First-principles data

Compound	Space group	experiment	Method	Remark	Result
La2MnInO6	P21/c	-	r2SCAN+U+rVV10	-	mass density 6.86 g/cm³; signed distance to the hull of all other phases (positive above) 11 meV/atom
LiO6OsW	No. 102	-	r2SCAN+rVV10	-	atomic volume 10.7 Å^3/atom
NaAl3P2Se2	P-4m2	-	an optimally tuned hybrid (PBE-based)	-	SR exact-exchange weight from optimal tuning 41.8 %; WF spread Ω for the orbital used to tune the hybrid 2.15 Å²
NiAs-type CoS	-	-	r2SCAN	-	max. atomic moment 1.31 μB; μ_0M_s 0.00 T; modulus of the electron spin polarization P(E_F) 0.0 %; magnetic energy difference ΔE = E_other − E_FM (lowest-energy other order) -28 meV per magnetic atom
Mn2OF2	C2/c	-	r2SCAN+U	-	atomic volume 12.6 Å^3/atom
CsLiO4Te	No. 82	-	HSE06	-	net spin moment 0.00 μB/atom
TiTaNi6	P-6m2	-	r2SCAN	-	net spin moment 0.00 μB/atom
MnZrV2O8	C2/m	-	r2SCAN+U	-	enthalpy of formation -2.69 eV/atom
double perovskite MgO6Pb2Te	No. 148	-	HSE06	-	enthalpy of formation -1.42 eV/atom
O6Ru2Sr	No. 162	-	PBEsol	-	frontier d-electron bandwidth W 2.27 eV; largest hopping integral in the frontier d bands 0.361 eV; frontier d-level spread 0.18 eV
Be3P2	No. 137	-	diffusion Monte Carlo on cohesion (with LDA's fixed nodes, against r2SCAN+rVV10)	-	DMC correction to E_coh -0.42 eV/atom
Ag2HgO2	P41212	-	r2SCAN+rVV10	-	bulk elastic modulus 65 GPa
brucite (H2MgO2)	-	volume = 8.20 Å³/atom (diffraction)	r2SCAN+D3	-	atomic volume 7.8 Å^3/atom
CuKTe	No. 63	-	PBE	-	enthalpy of formation -0.50 eV/atom
GaGe2IrRu	No. 116	-	HSE06	-	calculated bandgap 0.31 eV
HoNiO3	Pnma	-	PBE	4f moments left out	net spin moment 0.20 μB/atom
Tl2MnCr2O6	P21/c	-	r2SCAN+rVV10	-	calculated bandgap 0.46 eV
LaPt2Tl	No. 51	-	r2SCAN	-	net spin moment 0.00 μB/atom
Hg2TeO3	Pma2	-	HSE06	-	calculated smallest valence-to-conduction band separation at the same k-point 3.12 eV
ZnCo3O4	Pm	-	r2SCAN+U	-	max. atomic moment 2.47 μB; μ_0M_s 0.00 T; magnetic energy difference ΔE = E_other − E_FM (lowest-energy other order) -45 meV per magnetic atom
I	I4/mmm	-	PBE	-	enthalpy of formation 0.10 eV/atom
Ag3F3NiTe	No. 182	-	PBE	-	max. atomic moment 1.63 μB; μ_0M_s 0.16 T; magnetic energy difference ΔE = E_other − E_FM (lowest-energy other order) 0.0 meV per magnetic atom
O3Sb2	No. 160	-	r2SCAN+D4	-	net spin moment 0.00 μB/atom
NaThReH6	F-43m	-	HSE06	-	calculated bandgap 3.08 eV